With DFT (r2SCAN), we obtain for BaRh6Sb4 (P-6m2) a mean Bader charge (Ba) of 1.20 e, a mean Bader charge (Rh) of -0.42 e and a mean Bader charge (Sb) of 0.33 e.
With GW (G₀W₀@r2SCAN), we obtain for TeO2 (Ima2, orthorhombic) a computed least direct gap of 4.59 eV, a quasiparticle weight at valence top of 0.77, a quasiparticle weight at conduction bottom of 0.81, a computed band gap with spin-orbit coupling of 4.38 eV and a computed least direct gap with spin-orbit coupling of 4.48 eV. In experiments on TeO2 (alpha-TeO2 (paratellurite), P41212), the smallest direct gap is 3.79 eV (powder, diffuse reflectance spectroscopy). In experiments on TeO2 (α, P41212), the optical gap is 3.75 eV.
Calculations on RbZnScBr6 (P312, trigonal) with r2SCAN+rVV10 yield an energy above hull of 52 meV/atom, a cohesive energy of 3.36 eV/atom and a density of 3.73 g/cm³.
With DFT (r2SCAN), we obtain for Y2SnSi (Amm2) a field gradient Vzz (Sn) of -14.3 ×10²¹ V/m², a field gradient's asymmetry (Sn) of 0.35, a field gradient Vzz (Si) of -2.97 ×10²¹ V/m² and a field gradient's asymmetry (Si) of 0.05.